Calculated properties

Q: What does r2SCAN meta-GGA give for rhombohedral BaCrO3 (barium chromium oxide) in R-3m?
A: The formation enthalpy is -2.65 eV/atom.

Q: What does r²SCAN+rVV10 give for orthorhombic RbSb (rubidium antimonide) in Cmmm?
A: The formation enthalpy is -0.44 eV/atom.
When RbSb (P212121) is measured, the formation enthalpy is -100 kJ/mol (298.15 K, National Bureau of Standards selected value).

Q: What does r2SCAN meta-GGA give for rhombohedral CrVO3 (chromium vanadium oxide) in R-3?
A: The formation enthalpy is -2.54 eV/atom.

Task: estimate the r2SCAN meta-GGA result for tetragonal HfZrO4 (hafnium zirconium oxide) in I-4m2.
Answer: formation enthalpy -3.73 eV/atom

Task: estimate the r2SCAN meta-GGA result for rhombohedral V3C2 (vanadium carbide) in R-3m.
Answer: formation enthalpy -0.60 eV/atom

Task: estimate the r2SCAN meta-GGA result for cubic Cu6CdO8 (copper cadmium oxide) in Fm-3m.
Answer: formation enthalpy -0.75 eV/atom

Task: estimate the r²SCAN+rVV10 result for tetragonal Cs2AgHgF6 (cesium silver mercury fluoride) in I4/mmm.
Answer: formation enthalpy -2.18 eV/atom

Q: What does HSE06 hybrid DFT give for tetragonal Li2TiSnO5 (lithium titanium tin oxide) in P4/nmm?
A: The formation enthalpy is -2.27 eV/atom.

Task: estimate the r²SCAN+rVV10 result for rhombohedral Na2RuNbO6 (sodium ruthenium niobium oxide) in R-3.
Answer: formation enthalpy -2.10 eV/atom

Task: estimate the r2SCAN meta-GGA result for tetragonal ThTi2Ge2C in P4/mmm.
Answer: formation enthalpy -0.85 eV/atom

Q: What does HSEsol give for tetragonal KMgSb (potassium magnesium antimonide) in P4/nmm?
A: The formation enthalpy is -0.70 eV/atom.

Q: What does r2SCAN meta-GGA give for Hf3Se in R3m?
A: The formation enthalpy is -0.59 eV/atom.

Task: estimate the r2SCAN meta-GGA result for tetragonal LaFe3N4 (lanthanum iron nitride) in I-42m.
Answer: formation enthalpy -0.42 eV/atom

Task: estimate the r²SCAN+rVV10 result for orthorhombic SrHg2F6 (strontium mercury fluoride) in Immm.
Answer: formation enthalpy -2.52 eV/atom

Q: What does r²SCAN+rVV10 give for KFeO2 in I-42d?
A: The formation enthalpy is -1.83 eV/atom.
Experimentally, KFeO2 (Pbca) has a formation enthalpy of -691 kJ/mol (298 K, thermochemical tables).

Task: estimate the r2SCAN meta-GGA result for wurtzite MnTe.
Answer: formation enthalpy -0.58 eV/atom
In the lab, MnTe (P63/mmc) shows a formation enthalpy of -26.6 kcal/mol (298 K, calorimetry).

Q: What does DFT (PBE) give for TiMn2 Laves phase?
A: The formation enthalpy is -0.26 eV/atom.
Experimentally, it has a formation enthalpy of -87 kJ/mol (give or take 0.023, at 298 K, by drop calorimetry).

Q: What does r²SCANh give for cubic Na2WO4 (sodium tungsten oxide) in Fd-3m?
A: The formation enthalpy is -2.32 eV/atom.
Experimentally, Na2WO4 (Fd-3m) has a formation enthalpy of -1544.7 kJ/mol (single crystal, 298.15 K, solution calorimetry).

Task: estimate the DFT (PBE) result for CrSeI in F-43m.
Answer: formation enthalpy -0.47 eV/atom

Q: What does r2SCAN meta-GGA give for cubic PbNi3Mn4O12 (lead nickel manganese oxide) in Im-3?
A: The formation enthalpy is -1.61 eV/atom.

Q: What does r2SCAN meta-GGA give for tetragonal intermetallic PaSc in I41/amd (spin polarisation off)?
A: The formation enthalpy is 0.13 eV/atom.

Task: estimate the r²SCAN+rVV10 result for hexagonal CaH2.
Answer: formation enthalpy -0.64 eV/atom
In the lab, CaH2 (Pnma) shows a formation enthalpy of -192.5 kJ/mol (298 K).

Q: What does r²SCAN+rVV10 give for rhombohedral CsPbF3?
A: The formation enthalpy is -2.74 eV/atom.

Q: What does DFT (PBE) give for hexagonal Ti2Al3C4 (titanium aluminum carbide) in P63/mmc?
A: The formation enthalpy is -0.38 eV/atom.